Computed values

| Compound | Symmetry | experiment | Functional | Average volume per atom [Å^3/atom] |
|---|---|---|---|---|
| YNiSb | #216 | volume 20.96 Å³/atom (diffraction) | BLYP | 22.6 |
| YbAgGe | #189 | volume 19.81 Å³/atom (diffraction) | revPBE+D3 | 19.8 |
| C15 YFe2 | #227 | - | HSE | 17.9 |
| AgAsSe2 | #166 | volume 22.54 Å³/atom (diffraction) | rev-vdW-DF2 | 21.4 |
| Ni3Sn-type LaAl3 | P63/mmc | - | PET-MAD (a learned potential that was trained on r2SCAN), at its own relaxed structure and not DFT's | 22.5 |
| sursassite (Mn2Al3Si3O11(OH)3) | - | volume 9.33 Å³/atom (diffraction) | r²SCAN | 9.1 |
| Heusler Ni2MnSn | Fm-3m | volume 13.91 Å³/atom (diffraction) | MACE-MPA-0 (a learned potential that was trained on PBE), at its own relaxed structure and not DFT's | 13.9 |
| RbOs2O6 | #227 | volume 14.34 Å³/atom (2 K, diffraction) | DFT-LDA | 14.0 |
| K2CuIn3Se6 | #15 | volume 28.88 Å³/atom (293 K, diffraction) | AM05 | 29.6 |
| rock-salt YbSe | - | volume 22.67 Å³/atom (diffraction) | PBEsol, at 300 K with vibrations, on the crystal relaxed again in that | 23.8 |
| cubic CrN | - | volume 8.92 Å³/atom (diffraction) | r²SCAN | 8.9 |
| beta-Ga2O3 | C2/m | volume 10.44 Å³/atom (273 K, diffraction) | r2SCANh | 10.4 |
| Heusler Pd2TiSn | - | - | SCAN | 16.3 |
| LiCu3TiS4 | #215 | - | revPBE+D3 | 17.0 |
| Li2SiO3 | Cmc21 | volume 9.83 Å³/atom (298 K, diffraction) | vdW-DF2 | 10.2 |
| alpha-Na2MoO4 | - | volume 13.50 Å³/atom (298 K, diffraction) | B3LYP | 13.8 |
| BaTiSi3O9 | P-6c2 | volume 13.31 Å³/atom (diffraction) | r2SCAN0 | 13.2 |
| 2H-MoSe2 | P63/mmc | - | PBE+U | 24.0 |
| orthorhombic GdScO3 | - | volume 12.47 Å³/atom (diffraction) | r²SCAN | 12.5 |
| RbBO2 | #167 | volume 16.12 Å³/atom (293 K, diffraction) | vdW-DF-cx | 16.0 |
| defect chalcopyrite ZnGa2Se4 | - | - | r2SCAN0 | 24.0 |
| monoclinic Cu2GeS3 | Cc | - | BLYP | 20.2 |
| RbSn2Br5 | #140 | - | rev-vdW-DF2 | 31.7 |
| Tm2CdS4 thiospinel | - | - | optB86b-vdW | 24.4 |